Simulation summary

r²SCAN run on Rb2NiF6 (P-3m1) finished: G-modulus = 14 GPa, Young's modulus E = 37 GPa
r²SCAN run on F1 Lu1 S1 (P4/nmm, tetragonal) finished: G-modulus = 65 GPa, Young's modulus E = 165 GPa
r2SCAN+rVV10 run on Pt3 Sb4 Th3 (I-43d, cubic) finished: G-modulus = 63 GPa, Young's modulus E = 162 GPa
r²SCAN run on Mg2SiO4 (Fd-3m) finished: G-modulus = 128.8 GPa, Young's modulus E = 316 GPa [lab value: shear modulus 119 GPa (ringwoodite); Mg2SiO4 (orthorhombic, Pnma): Young's modulus 201 GPa (polycrystal, 293 K, isotropic average from single-crystal data)]
r²SCAN run on MoN (P-6m2), no spin finished: G-modulus = 197 GPa, Young's modulus E = 501 GPa [lab value: MoN (P63mc): shear modulus 190 GPa (ultrasonic sound velocities)]
r²SCAN run on Rh3 Sc1 Tl2 (P-3m1, trigonal) finished: G-modulus = 35.7 GPa, Young's modulus E = 100 GPa
r²SCAN run on Cu2 Sc3 Si3 Ti1 (Amm2, orthorhombic) finished: G-modulus = 74 GPa, Young's modulus E = 182 GPa
r²SCAN run on Mo2 N4 Sc1 (Pnnm, orthorhombic) finished: G-modulus = 143 GPa, Young's modulus E = 356 GPa
PBE run on N2 Nb1 Nd1 (Fd-3m, cubic) finished: G-modulus = 115 GPa, Young's modulus E = 292 GPa
r²SCAN run on Bi1 Mg2 Na3 O6 (C2/m, monoclinic) finished: G-modulus = 69.2 GPa, Young's modulus E = 169 GPa
PBE run on B3 Cu1 Ni6 (P63mc, hexagonal) finished: G-modulus = 45 GPa, Young's modulus E = 127 GPa
r2SCAN+rVV10 run on Cs1 S2 Sm1 (R-3m, rhombohedral) finished: G-modulus = 27.1 GPa, Young's modulus E = 67.9 GPa
r2SCAN+rVV10 run on Au1 Cu1 In2 Te4 (P-421m, tetragonal) finished: G-modulus = 14.6 GPa, Young's modulus E = 38.5 GPa
r²SCAN run on Ce2 Gd1 Si6 (P6/mmm, hexagonal) finished: G-modulus = 42 GPa, Young's modulus E = 110 GPa
PBE run on HfGa3 (Pm-3m), no spin finished: G-modulus = 28 GPa, Young's modulus E = 78 GPa
r2SCAN+rVV10 run on MnHfF8 (C2/c) finished: G-modulus = 47 GPa, Young's modulus E = 120 GPa
r2SCAN+rVV10 run on Na2SiO3 (Cmc21) finished: G-modulus = 37 GPa, Young's modulus E = 95 GPa
r²SCAN run on B4 P3 Ta2 V3 (P-6m2, hexagonal) finished: G-modulus = 183 GPa, Young's modulus E = 438 GPa
r²SCAN run on As5 Ni4 Se3 (R3, rhombohedral) finished: G-modulus = 67 GPa, Young's modulus E = 168 GPa
r²SCAN run on Hg4 Rh3 Tl2 (I4/mcm, tetragonal) finished: G-modulus = 37 GPa, Young's modulus E = 98 GPa
PBE run on fluorite-type NiSi2 finished: G-modulus = 48 GPa, Young's modulus E = 129 GPa
PBE run on Ga1 Pd3 (I4/mcm, tetragonal) finished: G-modulus = 37.8 GPa, Young's modulus E = 105 GPa
r²SCAN run on Ni1 Si1 Ta1 (Pnma, orthorhombic) finished: G-modulus = 108 GPa, Young's modulus E = 281 GPa
r²SCAN run on Cd1 La2 Sb4 (P-4m2, tetragonal) finished: G-modulus = 28 GPa, Young's modulus E = 73 GPa
r²SCAN run on ordered OsTe1.5Se0.5 (R-3, rhombohedral) finished: G-modulus = 96.3 GPa, Young's modulus E = 236 GPa
PBE run on β-PtO2 finished: G-modulus = 90 GPa, Young's modulus E = 235 GPa
r²SCAN run on Co1 Lu1 Si1 (P-62m, hexagonal) finished: G-modulus = 75 GPa, Young's modulus E = 183 GPa
r2SCAN+U run on Ra2TiMoO6 (I4/mmm) finished: G-modulus = 96 GPa, Young's modulus E = 241 GPa
r²SCAN run on Cu2 La2 Mg1 (P4/mbm, tetragonal) finished: G-modulus = 16 GPa, Young's modulus E = 44 GPa
r²SCAN run on Al4 In1 Ir1 Sc1 (P4/mmm, tetragonal) finished: G-modulus = 65 GPa, Young's modulus E = 162 GPa
r²SCAN run on Ba1 Pd1 Sb1 (Pnma, orthorhombic), without spin polarization finished: G-modulus = 24 GPa, Young's modulus E = 61 GPa
r²SCAN run on MgAuGa (P-62m) finished: G-modulus = 34 GPa, Young's modulus E = 89 GPa